{"formula": "LaMoN3", "sg": "No. 15", "xc": "r2SCAN meta-GGA", "cell volume per atom [Å^3/atom]": 16.3}
{"formula": "Ta2Co5Ir", "sg": "No. 123", "xc": "r2SCAN meta-GGA", "cell volume per atom [Å^3/atom]": 12.5}
{"formula": "orthorhombic LGSe", "xc": "GGA-PBE", "cell volume per atom [Å^3/atom]": 24.1, "lab value": "volume = 22.98 Å³/atom (diffraction)"}
{"formula": "CsFePdF6", "sg": "No. 74", "xc": "r2SCAN meta-GGA", "cell volume per atom [Å^3/atom]": 16.8}
{"formula": "TlS", "sg": "Pnma", "xc": "r2SCAN+rVV10", "cell volume per atom [Å^3/atom]": 26.6, "lab value": "TlS (I4/mcm): volume = 25.76 Å³/atom (diffraction)"}
{"formula": "CsPbLuF6", "sg": "No. 15", "xc": "GGA-PBE", "cell volume per atom [Å^3/atom]": 19.1}
{"formula": "LiYPt2P2", "sg": "No. 164", "xc": "r2SCAN meta-GGA", "cell volume per atom [Å^3/atom]": 16.1}
{"formula": "AgCu3Ge4O12", "sg": "No. 10", "xc": "r2SCAN meta-GGA", "cell volume per atom [Å^3/atom]": 12.6}